First-principles data

We ran PBE+D3(BJ) on a P atom occupying a S lattice site (PS) (next to 3 Sn) in monoclinic HfSn2S6 (C2/m, monoclinic) (site fraction 1/18) and found that its lattice parameter a is 12.81 Å, its b-axis length is 3.661 Å, its unit-cell parameter c is 8.607 Å, its doped-site bond distance d_avg, averaged over the 3 nearest neighbours is 2.594 Å and its lattice volume change on a per-atom basis is -2.115 %.

When orthorhombic B3P2N (Cmcm, orthorhombic) is calculated with rev-vdW-DF2, the lattice parameter a is 8.959 Å, the b-axis length is 5.163 Å, the unit-cell parameter c is 6.872 Å, the D_calc is 2.265 g/cm3, the avg. NN distance rNN is 1.594 Å and the mean interlayer d-spacing is 3.436 Å.

We ran PBE+D3(BJ) on monoclinic ZrTaSnS6 (Cm, monoclinic) and found that its lattice parameter a is 13.03 Å, its b-axis length is 3.534 Å, its unit-cell parameter c is 8.505 Å, its D_calc is 5.076 g/cm3, its avg. NN distance rNN is 2.499 Å and its angle β between the conventional lattice vectors a and c is 103.0 deg.

We ran PBE+D3(BJ) on an In atom occupying a Mo lattice site (InMo) in orthorhombic ordered W0.5Mo0.5S2 (Pmma, orthorhombic) (site fraction 1/4) and found that its lattice parameter a is 11.96 Å, its b-axis length is 3.224 Å, its unit-cell parameter c is 5.588 Å, its doped-site bond distance d_avg, averaged over the 6 nearest neighbours is 2.541 Å and its lattice volume change on a per-atom basis is 3.485 %.

We ran PBEsol on a P atom occupying a Ge lattice site (PGe) in orthorhombic Si3CGe2 (Imm2, orthorhombic) (with 25% phosphorus) and found that its lattice parameter a is 3.663 Å, its b-axis length is 10.77 Å, its unit-cell parameter c is 5.023 Å, its doped-site bond distance d_avg, averaged over the 4 nearest neighbours is 2.321 Å and its lattice volume change on a per-atom basis is -2.510 %.

When hexagonal ordered CdS0.5Se0.5 (P6_3mc, hexagonal) is calculated with r2SCAN, the lattice parameter a is 4.251 Å, the unit-cell parameter c is 13.88 Å, the D_calc is 5.136 g/cm3, the avg. NN distance rNN is 2.576 Å and the minimum interatomic distance is 2.549 Å.

We ran PBE+D3(BJ) on Bi substituting for Se (next to 3 Hf) in Hf2ZrSe6 (C2/m) (1 in 36) and found that its lattice parameter a is 13.84 Å, its b-axis length is 3.715 Å, its unit-cell parameter c is 8.881 Å, its doped-site bond distance d_avg, averaged over the 3 nearest neighbours is 3.033 Å and its lattice volume change on a per-atom basis is 0.365 %.

When Cl substituting for Se (site 1 of 5) in W4S3Se5 (P3m1) (20% Cl) is calculated with PBE+D3(BJ), the lattice parameter a is 3.203 Å, the unit-cell parameter c is 25.37 Å, the doped-site bond distance d_avg, averaged over the 3 nearest neighbours is 2.588 Å and the lattice volume change on a per-atom basis is -0.658 %.

When Ge substituting for Al (site 2 of 3) in GaAl3B2P6 (Cm) (1 in 9) is calculated with PBE, the lattice parameter a is 13.67 Å, the b-axis length is 3.643 Å, the unit-cell parameter c is 8.715 Å, the doped-site bond distance d_avg, averaged over the 4 nearest neighbours is 2.338 Å and the lattice volume change on a per-atom basis is -0.081 %.

We ran r2SCAN on tetragonal TaWMo (I4mm, tetragonal) and found that its lattice parameter a is 3.193 Å and its unit-cell parameter c is 9.646 Å.

When a Sc atom occupying a Ti lattice site (ScTi) in trigonal TiMoS2Te2 (P3m1, trigonal) (site fraction 1/4) is calculated with rev-vdW-DF2, the lattice parameter a is 3.439 Å, the unit-cell parameter c is 13.13 Å, the doped-site bond distance d_avg, averaged over the 3 nearest neighbours is 2.448 Å and the lattice volume change on a per-atom basis is 1.205 %.

When orthorhombic SrCu2Sb2 (Cmme, orthorhombic) is calculated with r2SCAN, the lattice parameter a is 6.451 Å, the b-axis length is 6.471 Å and the unit-cell parameter c is 10.75 Å.

We ran PBE on NbN (I41md) and found that its lattice parameter a is 2.910 Å and its unit-cell parameter c is 10.33 Å.

When Cd substituting for Ag in CoAg (R-3m) (1 in 16) is calculated with PBEsol, the lattice parameter a is 2.674 Å, the unit-cell parameter c is 13.36 Å, the doped-site bond distance d_avg, averaged over the 12 nearest neighbours is 2.711 Å and the lattice volume change on a per-atom basis is 0.435 %.

When a Br atom occupying a Se lattice site (BrSe) in 2H-WSe2 (P6_3/mmc, hexagonal) (6.25% Br-doped, under +1% (0001) epitaxial strain) is calculated with PBE+D3(BJ), the lattice parameter a is 3.310 Å, the unit-cell parameter c is 12.74 Å, the doped-site bond distance d_avg, averaged over the 3 nearest neighbours is 2.636 Å and the lattice volume change on a per-atom basis is 0.079 %.

When rhombohedral BiScAl2O6 (R3, rhombohedral) is calculated with r2SCAN, the lattice parameter a is 5.225 Å and the unit-cell parameter c is 13.21 Å.

When L10 NiPt (P4/mmm) is calculated with PBEsol, the lattice parameter a is 2.681 Å, the unit-cell parameter c is 3.566 Å, the D_calc is 16.44 g/cm3, the avg. NN distance rNN is 2.603 Å and the minimum interatomic distance is 2.603 Å.

When monoclinic MgCd3S2Se2 (Cm, monoclinic) is calculated with PBEsol, the lattice parameter a is 13.88 Å, the b-axis length is 4.192 Å, the unit-cell parameter c is 7.236 Å, the D_calc is 4.677 g/cm3, the avg. NN distance rNN is 2.515 Å and the angle β between the conventional lattice vectors a and c is 100.1 deg.

We ran PBE on Al substituting for Sn in SnSi2Ge3 (P3m1) (1 in 4) and found that its lattice parameter a is 4.046 Å, its unit-cell parameter c is 10.11 Å, its doped-site bond distance d_avg, averaged over the 4 nearest neighbours is 2.469 Å and its lattice volume change on a per-atom basis is -2.317 %.

When WTi7N8 (P-3m1) is calculated with r2SCAN, the lattice parameter a is 5.895 Å and the unit-cell parameter c is 5.258 Å.

We ran r2SCAN on orthorhombic ThOs2B2 (Fddd, orthorhombic) and found that its lattice parameter a is 6.596 Å, its b-axis length is 9.078 Å and its unit-cell parameter c is 10.13 Å.

We ran r2SCAN on a Sn atom occupying an In lattice site (SnIn) in epsilon-Au3In (with 25% tin) and found that its lattice parameter a is 4.737 Å, its b-axis length is 6.062 Å, its unit-cell parameter c is 5.172 Å, its doped-site bond distance d_avg, averaged over the 12 nearest neighbours is 2.989 Å and its lattice volume change on a per-atom basis is 0.621 %.

When a Sn atom occupying an As lattice site (SnAs) in tetragonal BaCu2As2 (I4/mmm, tetragonal) (site fraction 1/10) is calculated with r2SCAN, the lattice parameter a is 4.253 Å, the unit-cell parameter c is 11.66 Å, the doped-site bond distance d_avg, averaged over the 4 nearest neighbours is 2.632 Å and the lattice volume change on a per-atom basis is 1.431 %.

When LiBeIrCu (F-43m) is calculated with r2SCAN, the lattice parameter a is 5.550 Å.

We ran LDA on a C atom occupying an As lattice site (CAs) in orthorhombic ordered AlP0.75As0.25 (Amm2, orthorhombic) (doped at 1 in 4, biaxially strained by -1.2% in the (001) plane) and found that its lattice parameter a is 3.838 Å, its b-axis length is 7.675 Å, its unit-cell parameter c is 10.78 Å, its doped-site bond distance d_avg, averaged over the 4 nearest neighbours is 1.974 Å and its lattice volume change on a per-atom basis is -2.800 %.

We ran PBEsol on bcc V and found that its lattice parameter a is 2.959 Å, its D_calc is 6.529 g/cm3, its avg. NN distance rNN is 2.563 Å and its average distance between V and its 8 nearest neighbours is 2.563 Å. Experiment gives it a = 3.03 Å (bcc) and a density of 6100 kg/m³ (at STP).

When a Ti atom occupying a Ga lattice site (TiGa) in monoclinic Y2GaAlN4 (P2/m, monoclinic) (site fraction 1/4) is calculated with PBEsol, the lattice parameter a is 5.442 Å, the b-axis length is 3.230 Å, the unit-cell parameter c is 5.554 Å, the doped-site bond distance d_avg, averaged over the 6 nearest neighbours is 2.152 Å and the lattice volume change on a per-atom basis is -0.432 %.

When a Nb atom occupying a Ta lattice site (NbTa) (12-fold site) in orthorhombic Ta3W4Mo (Pmm2, orthorhombic) (with 8.33% niobium) is calculated with PBEsol, the lattice parameter a is 5.111 Å, the b-axis length is 5.128 Å, the unit-cell parameter c is 5.073 Å, the doped-site bond distance d_avg, averaged over the 12 nearest neighbours is 2.858 Å and the lattice volume change on a per-atom basis is -0.017 %.

We ran PBEsol on tetragonal Ti2CO2 (I-4m2, tetragonal) and found that its lattice parameter a is 3.267 Å, its unit-cell parameter c is 11.74 Å, its D_calc is 3.704 g/cm3, its avg. NN distance rNN is 1.875 Å and its minimum interatomic distance is 1.835 Å.

When monoclinic In2Ga4AsSb5 (Pm, monoclinic) is calculated with r2SCAN, the lattice parameter a is 7.587 Å, the b-axis length is 4.387 Å, the unit-cell parameter c is 10.78 Å and the angle β between the conventional lattice vectors a and c is 90.05 deg.

We ran PBEsol on rhombohedral CuZn (R-3m, rhombohedral) and found that its lattice parameter a is 2.625 Å, its unit-cell parameter c is 12.49 Å, its D_calc is 8.617 g/cm3, its avg. NN distance rNN is 2.575 Å and its minimum interatomic distance is 2.575 Å. In the lab, CuZn (zhanghengite, Pm-3m) shows a density of 8.32 g/cm³ (calculated from X-ray cell).

When monoclinic MnSbSe2I (C2/m, monoclinic) is calculated with r2SCAN, the lattice parameter a is 13.47 Å, the b-axis length is 4.044 Å and the unit-cell parameter c is 10.26 Å. As measured, MnSbSe2I (C2/m) has a = 13.319, b = 4.036, c = 10.105 Å (153 K, X-ray diffraction, on the paper's own axes).